First-principles data

Within CHGNet 0.3.0 (machine-learned potential), an ultrathin sheet of tantalum disulfide (TaS2) (under an in-plane biaxial strain of +4%) is found to have a strain energy of 28.20 meV per atom and an average in-plane stress (tensile positive) of 3.538 N/m.
RuNi3GeSi3 [Pm] was studied in DFT (r2SCAN) (remark: doubtful: it includes the strain energy of another functional's geometry), where its enthalpy of formation equals -0.46 eV per atom.
hexagonal-diamond germanium was studied in DFT (PBEsol) (remark: without LO-TO splitting), where its highest-frequency Γ mode without LO–TO splitting equals 290 cm-1. Measurements on Ge (P63/mmc) find a highest zone-centre phonon of 299 cm⁻¹ (4-layer polytype, powder, Raman).
monoclinic ordered Sn0.25Ge0.75O2 [C2/m] (+0.5% axial strain in the [001] direction) was studied in DFT-LDA, where its c lattice constant equals 4.507 Å, its ⟨d_NN⟩ equals 1.895 Å, its shortest Sn–neighbor distance in the first coordination shell equals 2.011 Å and its longest Sn–neighbour distance in the first coordination sphere equals 2.026 Å.
Within hybrid DFT (HSE06), SrPbTi2O6 [Imm2] (+3% uniaxial strain along [001], other dimensions held) (remark: doubtful: it includes the strain energy of another functional's geometry) is found to have a strain energy of 9.646 meV per atom.
Sn2Se3Te [P3m1] was studied in PBE+D3(BJ), where its enthalpy of formation equals -0.15 eV per atom.
zincblende aluminum nitride was studied in GW (G₀W₀@LDA), where its theoretical smallest direct gap equals 5.615 eV. In the lab, AlN (F-43m) shows a smallest direct gap of 5.93 eV (film, spectroscopic ellipsometry).
hexagonal Ba6GeN2Te [P-6m2] (-0.5% (0001) biaxial strain) was studied in PET-MAD-S 1.6 (machine-learned potential), where its volume per atom equals 32.2 A^3/atom.
Hf3ZrS8 [C2/m] was studied in DFT-LDA, where its theoretical smallest direct gap equals 0.729 eV.
orthorhombic MgZr2O5 [Cmcm] (+0.75% (001) biaxial strain) was studied in DFT (PBEsol), where its theoretical smallest direct gap equals 4.391 eV.
rhombohedral InAlO3 [R32] was studied in MACE-MPA-0 (machine-learned potential), where its modulus of rigidity (Hill average) equals 86.37 GPa, its E_VRH equals 224.4 GPa, its c11 equals 331.6 GPa, its c12 equals 156.4 GPa, its c13 equals 109.3 GPa and its c33 equals 277.4 GPa.
Within DFT (r2SCAN), cubic Rh2Sb [Fm-3m] is found to have a volume per atom of 18.0 A^3/atom. Experiment gives Rh2Sb (Pnma) a volume of 15.89 Å³/atom (diffraction).
Within SevenNet-0 (machine-learned potential), Sn4C3Ge [P-43m] is found to have an enthalpy of formation of 0.79 eV per atom.
Within PBE+SOC, trigonal Nb2Si4C3Ge3 [P3m1] is found to have a near-Fermi-level density of states (DOS, window half-width ≈ 0.4 eV) of 0.304 states/eV per atom.
Within WC, rhombohedral ordered In0.5Al0.5N [R-3m] (+1% (0001) biaxial strain) is found to have a theoretical E_gap of 1.71 eV. Experimentally, In0.5Al0.5N (alloy, wurtzite, P63mc) has an optical gap of 2.56 eV (film, sputtered on sapphire, degenerate n-type 10^20-10^21 cm-3, Burstein-Moss shifted).
Mg2Zn3O5 [Cm] (+1.5% uniaxial strain along [100]) was studied in DFT-LDA, where its a equals 10.70 Å, its lattice parameter b equals 3.201 Å, its c lattice constant equals 7.813 Å, its ρ_calc equals 4.684 g/cm³, its ⟨d_NN⟩ equals 1.951 Å and its shortest Zn–neighbor distance in the first coordination shell equals 1.952 Å.